DFT results

Compound; Space group; Method; Remark; Result; measured
Al2Cs4EuTe6; C2/m, monoclinic; PBE; -; "largest atomic magnetic moment 6.89 μB; magnetic polarization J 0.13 T; energy by which FM order is favored over the best competing order 0.0 meV per magnetic atom"; -
Na5NiO4; Pmmn, orthorhombic; r2SCAN; -; "largest atomic magnetic moment 1.86 μB; magnetic polarization J 0.00 T; energy by which FM order is favored over the best competing order -4 meV per magnetic atom"; -
Cs2CuNiO4; P42/m, tetragonal; r2SCAN+U; -; "largest atomic magnetic moment 1.80 μB; magnetic polarization J 0.25 T; energy by which FM order is favored over the best competing order 18 meV per magnetic atom"; -
CaCu(CO3)2; P-1; r2SCAN; -; "largest atomic magnetic moment 0.71 μB; magnetic polarization J 0.11 T; energy by which FM order is favored over the best competing order 0.0 meV per magnetic atom"; -
BaCuLaMnO6; F-43m, cubic; r2SCAN; -; "largest atomic magnetic moment 2.49 μB; magnetic polarization J 0.00 T; energy by which FM order is favored over the best competing order -25.8 meV per magnetic atom"; -
MnO2Rb; C2/m, monoclinic; r2SCAN+U+rVV10; -; "largest atomic magnetic moment 3.35 μB; magnetic polarization J 0.00 T; energy by which FM order is favored over the best competing order -38 meV per magnetic atom"; -
Ni2MnIn3Cl9; Cmmm; r2SCAN+U+rVV10; -; "largest atomic magnetic moment 4.36 μB; magnetic polarization J 0.00 T; energy by which FM order is favored over the best competing order -115.5 meV per magnetic atom"; -
F7MoTc; Cmmm, orthorhombic; r2SCAN+U; -; "largest atomic magnetic moment 1.55 μB; magnetic polarization J 0.00 T; energy by which FM order is favored over the best competing order -93.9 meV per magnetic atom"; -
SnTi3; Pm-3n, cubic; PBE; -; "largest atomic magnetic moment 0.13 μB; magnetic polarization J 0.09 T; magnitude of the spin polarisation P at the Fermi energy 6 %; energy by which FM order is favored over the best competing order 0.8 meV per magnetic atom"; -
Cr2O3; Fddd, orthorhombic; r2SCAN+U; -; "largest atomic magnetic moment 2.41 μB; magnetic polarization J 0.00 T; energy by which FM order is favored over the best competing order -62 meV per magnetic atom"; Cr2O3 (corundum, R-3c): ordered moment 2.76 μB (for Cr)
Mn3Pt; P63/mmc, hexagonal; r2SCAN; -; "largest atomic magnetic moment 3.95 μB; magnetic polarization J 0.73 T; magnitude of the spin polarisation P at the Fermi energy 22 %; energy by which FM order is favored over the best competing order -209 meV per magnetic atom"; Mn3Pt (Cu3Au type, Pm-3m): ordered moment 3 μB (for Mn, 77 K, atomically ordered)
NaMn(CO3)2; P-1; r2SCAN+U; -; "largest atomic magnetic moment 3.43 μB; magnetic polarization J 0.00 T; energy by which FM order is favored over the best competing order -8 meV per magnetic atom"; -
F6MoV; R-3, rhombohedral; r2SCAN+rVV10; -; "largest atomic magnetic moment 1.66 μB; magnetic polarization J 0.58 T; energy by which FM order is favored over the best competing order 7 meV per magnetic atom"; -
Cr3F7; P-1, triclinic; r2SCAN+U; -; "largest atomic magnetic moment 2.92 μB; magnetic polarization J 0.00 T; energy by which FM order is favored over the best competing order -77 meV per magnetic atom"; -
CuGeMn2; P4/nmm, tetragonal; r2SCAN+rVV10; -; "largest atomic magnetic moment 3.72 μB; magnetic polarization J 0.26 T; magnitude of the spin polarisation P at the Fermi energy 23 %; energy by which FM order is favored over the best competing order -76 meV per magnetic atom"; -
BiCu2O10Sr4Tl; I4/mmm, tetragonal; r2SCAN; the magnetic order is undecided; "largest atomic magnetic moment 0.22 μB; magnetic polarization J 0.04 T; magnitude of the spin polarisation P at the Fermi energy 42 %; energy by which FM order is favored over the best competing order 6 meV per magnetic atom"; -
FeInO5Sr2; Pnma, orthorhombic; r2SCAN+U; -; "largest atomic magnetic moment 3.69 μB; magnetic polarization J 0.00 T; energy by which FM order is favored over the best competing order -121 meV per magnetic atom"; -
Ge2MnOsTh; I-4m2, tetragonal; r2SCAN; -; "largest atomic magnetic moment 3.40 μB; magnetic polarization J 0.00 T; magnitude of the spin polarisation P at the Fermi energy 0.0 %; energy by which FM order is favored over the best competing order -59 meV per magnetic atom"; -
CaF5Mn; C2/c, monoclinic; PBE; -; "largest atomic magnetic moment 3.13 μB; magnetic polarization J 0.00 T; energy by which FM order is favored over the best competing order -40 meV per magnetic atom"; -
Co4Ni2Y13; Immm, orthorhombic; r2SCAN; -; "largest atomic magnetic moment 1.01 μB; magnetic polarization J 0.04 T; magnitude of the spin polarisation P at the Fermi energy 46 %; energy by which FM order is favored over the best competing order 15 meV per magnetic atom"; -
AsMn3S2; Immm, orthorhombic; r2SCAN; -; "largest atomic magnetic moment 4.27 μB; magnetic polarization J 0.00 T; magnitude of the spin polarisation P at the Fermi energy 0.0 %; energy by which FM order is favored over the best competing order -21.3 meV per magnetic atom"; -
CuMnF4; Pc; r2SCAN+U; -; "largest atomic magnetic moment 4.21 μB; magnetic polarization J 0.64 T; energy by which FM order is favored over the best competing order -40 meV per magnetic atom"; -
CaMg3Mn2N4; P3m1; r2SCAN; -; "largest atomic magnetic moment 3.58 μB; magnetic polarization J 0.00 T"; -
Be2CrF6; I4/m, tetragonal; r2SCAN+U; -; "largest atomic magnetic moment 2.92 μB; magnetic polarization J 0.00 T; energy by which FM order is favored over the best competing order -532 meV per magnetic atom"; -
half-Heusler MnIrSb; F-43m; r2SCAN; -; "largest atomic magnetic moment 3.85 μB; magnetic polarization J 0.00 T; magnitude of the spin polarisation P at the Fermi energy 0.0 %; energy by which FM order is favored over the best competing order -1 meV per magnetic atom"; saturation moment per atom 1.27 μB (C1_b half-Heusler)
Co9Ni; R-3m, rhombohedral; r2SCAN; -; "largest atomic magnetic moment 1.95 μB; magnetic polarization J 1.86 T; magnitude of the spin polarisation P at the Fermi energy 67 %; energy by which FM order is favored over the best competing order 39 meV per magnetic atom"; -
LiGdN2H2; R-3m; r2SCAN+rVV10; -; "largest atomic magnetic moment 6.89 μB; magnetic polarization J 0.00 T; energy by which FM order is favored over the best competing order -2 meV per magnetic atom"; -
Cs2BeMn2Te4; P42/mcm; r2SCAN+rVV10; -; "largest atomic magnetic moment 4.26 μB; magnetic polarization J 0.00 T; energy by which FM order is favored over the best competing order -92 meV per magnetic atom"; -
Al2IrO6; P42/mnm, tetragonal; r2SCAN; -; "largest atomic magnetic moment 0.34 μB; magnetic polarization J 0.00 T; magnitude of the spin polarisation P at the Fermi energy 0.0 %; energy by which FM order is favored over the best competing order -13.3 meV per magnetic atom"; -
Li3V2O5; P-1; r2SCAN; -; "largest atomic magnetic moment 1.10 μB; magnetic polarization J 0.00 T; energy by which FM order is favored over the best competing order -3 meV per magnetic atom"; -
Mn3Sn2; Pnma; r2SCAN; -; "largest atomic magnetic moment 3.72 μB; magnetic polarization J 1.34 T; magnitude of the spin polarisation P at the Fermi energy 51 %; energy by which FM order is favored over the best competing order 2 meV per magnetic atom"; ordered moment 2.3 μB (powder, for Mn, neutron diffraction at low temperature)
Mn2TiV2; P4/nmm, tetragonal; r2SCAN; -; "largest atomic magnetic moment 2.61 μB; magnetic polarization J 0.00 T; magnitude of the spin polarisation P at the Fermi energy 0.0 %"; -